compound  space group  system  functional  remark  electron effective mass [electron masses]  measured
antifluorite Na2O  -  at 10 GPa  PBE+D3  -  0.37  -
LiF  #225  -  SCAN  -  0.87  -
AlBP2  #156  +1% biaxial strain in the (11-20) plane  LDA  doubtful: the gap is so narrow that the bands may be inverted  0.28  -
wurtzite ZnS  #186  -2% biaxial strain in the (11-20) plane  PBEsol  -  0.18  unstrained ZnS (P63mc): electron mass = 0.28 m_e (experimental value quoted from Madelung's 1992 compilation)
w-BN  #186  +1.6% biaxial strain in the (11-20) plane  PBE  -  0.41  -
InGaAlP3  P3m1  +0.8% uniaxial strain along [0001]  PBEsol  -  0.12  -
InAlP2  #115  -  PBE  -  0.34  -
zinc-blende GaP  -  +1% biaxial strain in the (001) plane  PBEsol  -  0.33  GaP (F-43m): electron mass = 0.25 m_e (n-type, cyclotron mass, B along [100], pulsed-field cyclotron resonance)
In2AlP3  #119  -  PBE  -  0.10  -
antifluorite K2Se  #225  -  PBE  -  0.32  -
CdPbS2  #115  on the lattice of CdHgS2  PBEsol  -  0.44  -
3C-SiC  #216  -1.6% uniaxial strain along [110]  PBEsol  -  0.29  unstrained SiC (zincblende, F-43m): electron mass = 0.31 m_e
stishovite (SiO2)  P42/mnm  -2.4% uniaxial strain along [110]  PBEsol  -  0.44  SiO2 (amorphous): electron mass = 0.5 m_e (film, tunnelling effective mass, thermally grown thin oxide, Fowler-Nordheim tunnelling)
BaSrMo2O8  I-4  -  LDA  doubtful  2.06  -
cubic BAs  #216  at 5 GPa  PBEsol  -  0.29  -
Ga2AlAs3  I-4m2  -  RPBE  -  0.04  -